DFT results

Within GGA-PBEsol, rhombohedral intermetallic La2Au (R-3m, No. 166) is found to have an average volume per atom of 30.8 Å³/atom.
Within GGA-PBEsol, monoclinic ordered Cd0.5Zn0.5Ag (C2/m, No. 12) is found to have an average volume per atom of 16.7 Å³/atom.
Within HSE, InAl2P2As (I-4m2) (-4.5% biaxial strain in the (110) plane, other dimensions held) is found to have a calculated band gap Eg of 1.84 eV.
Within r²SCAN, BaIn4Ge2Si (P4/mmm) is found to have a density of states N(E) averaged over approximately EF ± 0.2 eV of 0.362 states/eV per atom.
Within GGA-PBEsol, orthorhombic aluminum niobium oxide AlNbO4 (Pnc2, No. 30) (remark: doubtful) is found to have an effective mass of electrons of 3.02 mₑ.
tetragonal ordered Mg0.2Cd0.8Te (I-4m2, No. 119) was studied in MGGAC, where its harmonic average of the effective mass of holes over crystal directions equals 0.365 mₑ.
Within GGA-PBEsol, RbNaTeBr6 (P312) (remark: without LO-TO splitting) is found to have a highest phonon wavenumber at q = 0 (without LO–TO splitting) of 202 cm^-1.
Within HSE, Ba2ZnH6 (P-3m1) (-1.2% biaxial strain in the (0001) plane) is found to have a calculated band gap Eg of 2.55 eV.
Within LDA, YLuH4S4Cl2 (Pm) (remark: doubtful: it includes the strain energy of another functional's geometry) is found to have an alloy formation enthalpy from the P21/m parent compounds LuH2S2Cl and YH2S2Cl of 0.827 meV/atom.
tetragonal intermetallic Ca2Zn (I4/mcm, No. 140) was studied in r²SCAN (remark: doubtful), where its density of states N(E) averaged over approximately EF ± 0.4 eV equals 0.804 states/eV per atom.
cubic intermetallic YTaAl4 (F-43m, No. 216) was studied in r²SCAN, where its calculated band gap Eg equals 0.00 eV.
Within LDA, CaMgIn2 (Fm-3m) is found to have a lowest ω_opt(Γ) (< 0 if imaginary) of 84.34 cm^-1.
Within LDA, monoclinic barium zinc cadmium oxide Ba2ZnCd3O6 (C2, No. 5) (remark: doubtful: it includes the strain energy of another functional's geometry) is found to have an alloy formation enthalpy from the Immm parent compounds BaZn2O3 and BaCd2O3 of 14.59 meV/atom.
Within r2SCAN+D4, tetragonal strontium copper selenide SrCu2Se2 (I4/mmm, No. 139) (remark: doubtful: it includes the strain energy of another functional's geometry) is found to have an enthalpy of formation of -0.95 eV per atom.
half-Heusler TiRhSb (F-43m) was studied in PET-OMat-S (machine-learned potential) (remark: without LO-TO splitting), where its highest phonon wavenumber at q = 0 (without LO–TO splitting) equals 220 cm^-1.
orthorhombic calcium vanadium oxide Ca3VO4 (Cmmm, No. 65) was studied in GGA-PBEsol (remark: not the ground state), where its net magnetic moment μ equals 0.37 μB/atom.
rhombohedral nickel chromium fluoride NiCrF6 (R-3, No. 148) was studied in HSE, where its net magnetic moment μ equals 0.00 μB/atom.
Within HSE, Ta3Mg (P4/mmm) (on the lattice of Ta3In) is found to have a lowest ω_opt(Γ) (< 0 if imaginary) of 100.2 cm^-1.
trigonal intermetallic Pt3Au2 (P-3m1, No. 164) (+3% (11-20) biaxial strain, out-of-plane dimension fixed) was studied in LDA (VWN), where its calculated band gap Eg equals 0.00 eV.
C54 TiSi2 (Fddd) was studied in PBEsol+DMFT, where its largest local d moment surviving at long times in the paramagnet equals 0.078 μB, its max. instantaneous d moment equals 1.638 μB and its quasiparticle mass enhancement equals 1.096.
Within GGA-PBEsol, tetragonal intermetallic Ca3MgAg2 (P4/mmm, No. 123) is found to have a density of states N(E) averaged over approximately EF ± 0.4 eV of 0.728 states/eV per atom.
rhombohedral ordered Cd0.25Zn0.75O (R3m, No. 160) was studied in HSE, where its calculated band gap Eg equals 1.64 eV. In experiments on Cd0.25Zn0.75O (alloy, P63mc), the band gap is 2.46 eV (film, near-band-edge luminescence).
tetragonal Al4SbPBi2 (I-4, No. 82) was studied in r²SCAN, where its density equals 5.013 g/cm³, its mean NN distance equals 2.526 Å, its a equals 6.093 Å, its c lattice constant equals 12.11 Å and its ⟨dNN⟩ (Al site, 4-fold coordination) equals 2.639 Å.
Within mBEEF, trigonal cesium rubidium bromide Cs2RbBr3 (P-3m1, No. 164) is found to have an effective mass of electrons of 0.42 mₑ.